First-principles data

compound, symmetry, case, method, remark, result, measured
C2SiTi, "P3m1, no. 156", -, DFT-LDA, -, lattice constant a 3.152 Å; lattice constant c 15.78 Å; density 3.670 g/cm³; mean distance to the nearest neighbour 1.918 Å; shortest distance from Ti to its first shell of neighbours 1.958 Å; longest distance from Ti to its first shell of neighbours 2.054 Å, -
palmierite-type strontium orthovanadate, -, +1.2% [0001] uniaxial strain, r2SCAN meta-GGA, -, volume 14.1 Å³/atom, unstrained Sr3V2O8 (R-3m): volume = 14.10 Å³/atom (diffraction)
Cu2CoSnS4, C2, -, PET-OMat-S (machine-learned potential), -, shear modulus (Hill average) 29.59 GPa; Young's modulus (Hill average) 78.16 GPa; highest zone-centre vibration of the computed cell 322.5 cm⁻¹; Poisson's ratio (Hill average) 0.321; longitudinal speed of sound in a polycrystal 4.966 km/s; transverse speed of sound in a polycrystal 2.551 km/s, "Cu2CoSnS4 (I-42m): Young's modulus = 58.9 GPa (polycrystal, 97% dense, from ultrasonic speeds of sound); Cu2CoSnS4 (stannite, I-42m): Poisson's ratio = 0.31 (ceramic, 300 K, ultrasonic), longitudinal speed of sound = 4.398 km/s (ceramic, 97% dense, 300 K, ultrasonic), transverse speed of sound = 2.289 km/s (ceramic, 97% dense, 300 K, ultrasonic)"
FePt4Co3, P-4m2, -, DFT (PBEsol), -, volume 13.0 Å³/atom, -
ordered SrHf0.5Ti0.5O3, "Pmm2, no. 25", "uniaxially strained by +2% along [010], zero transverse strain", DFT (PBEsol), -, electron effective mass 1.79 m_e, -
cubic perovskite lead(II) titanate, -, Pm-3m starting model, vdW-DF-C09, -, computed smallest direct gap 1.659 eV, -
C2Hf2N3Ti3, "Imm2, no. 44", -, DFT (PBE), -, formation energy -1.42 eV/atom, -
RbLaRu2O6, P4/mmm, -, MACE-MPA-0 (machine-learned potential), without LO-TO splitting, highest zone-center phonon 640 cm-1, -
GaS, R-3m, -1% uniaxial strain along [1-100], PBE+D3(BJ), -, mean transverse strain 0.237 %, -
TaMo3As4, P-6m2, -, r2SCAN+rVV10, doubtful: it includes the strain energy of another functional's geometry, energy relative to the Pmm2 order -14.12 meV/atom, -
Ti3VSi8, Amm2, -, BLYP, -, formation energy -0.21 eV/atom, -
ordered In0.5Ga0.5Se0.25Te0.75, "Fmm2, no. 42", -, SevenNet-l3i5 (machine-learned potential), -, lowest optical phonon at the zone centre (negative if imaginary) -25.16 cm⁻¹, -
lanthanum lutetium oxide (LaLuO3), "P3m1, no. 156", strained +6.75% in shear between [0001] and [1-100], DFT (PBE), without LO-TO splitting, highest zone-center phonon 519 cm-1, -
O3PbRu, "Pm-3m, no. 221", -, DFT (PBEsol), -, magnetic moment 0.25 μB/atom, -
WHfTe4, P-6m2, -, LDA+SOC, -, density of states within about 0.2 eV of the Fermi level 0.346 states/eV per atom, -
AuCl3CsCu, "Ama2, no. 40", +0.8% [100] uniaxial strain, DFT (PBE), -, computed smallest direct gap 1.139 eV, -
ordered W0.5Mo0.5, "Pmmm, no. 47", -1.5% biaxial strain parallel to (100), MACE-MPA-0 (machine-learned potential), -, volume 15.6 Å³/atom, -
AlIr3, "P-3m1, no. 164", cell parameters taken from Co3Al, DFT (PBE), -, mean distance to the nearest neighbour 2.441 Å; mean distance from the Ir site to its 12 nearest neighbours 2.555 Å, -
YCo4B, P6/mmm, -, DFT (PBEsol), -, density of states within about 0.4 eV of the Fermi level 1.135 states/eV per atom; spin polarisation near the Fermi level -52.90 %; largest spin moment on one atom 1.565 μB, "ordered moment = 0.6 μB (powder, for Co, neutron diffraction)"
LaMg2O6Sb, "R-3, no. 148", -, MACE-MPA-0 (machine-learned potential), -, lowest optical phonon at the zone centre (negative if imaginary) 101.4 cm⁻¹, -
ordered Cd0.5Zn0.5O, "P3m1, no. 156", "ε_biax = +2.4% in the (0001) plane, all other strains zero", PET-OMAD-S (machine-learned potential), -, "energy relative to the unstrained cell 11.43 meV/atom; mean in-plane stress, positive in tension 5.200 GPa", -
zinc-blende indium monoantimonide, "F-43m, no. 216", -, RPBE, -, computed band gap 0.00 eV, "band gap = 0.17 eV (ZnS type, 298 K)"
AlIn2PSb2, "C2/m, no. 12", at 2 GPa, PET-MAD-S 1.6 (machine-learned potential), -, volume 24.7 Å³/atom, -
MgO3Zn2, "Cmc2_1, no. 36", -, DFT (PBE), -, volume 12.3 Å³/atom, -
SSeSn, "P-3m1, no. 164", -, GW (G₀W₀@PBE), -, computed smallest direct gap 1.711 eV, -
wurtzite gallium mononitride, "P6_3mc, no. 186", +3.6% biaxial strain parallel to (0001), DFT (PBEsol), without LO-TO splitting, highest zone-center phonon 646 cm-1, "unstrained GaN (P63mc): highest zone-centre phonon = 692 cm⁻¹ (300 K, inelastic x-ray scattering)"
anatase-type ZrO2, I41/amd, -, r2SCAN+rVV10, -, computed band gap 4.47 eV, ZrO2 (phase not stated): band gap = 5.83 eV
Cd2Ge, Fm-3m, -, r2SCAN meta-GGA, -, density 7.096 g/cm³; mean distance to the nearest neighbour 2.828 Å; lattice constant a 6.530 Å; mean distance from the Cd site to its 4 nearest neighbours 2.828 Å, -
CrMn2Te3, "C2/m, no. 12", -, HSE06 hybrid DFT, -, computed band gap 0.00 eV, -
ordered Sc0.8Al0.2N, "R-3m, no. 166", -1% [11-20] uniaxial strain, DFT (PBE), -, mean transverse strain 0.215 %, -
ordered Sc0.5Ga0.5N, "R-3m, no. 166", -, DFT (PBEsol), -, computed band gap 1.38 eV, -
CdCoO2, "Pmc2_1, no. 26", ferromagnetic (001) planes stacked antiferromagnetically, DFT (PBEsol), doubtful, density of states within about 0.4 eV of the Fermi level 0.627 states/eV per atom; energy relative to the ferromagnetic start 9.30 meV per Co atom, -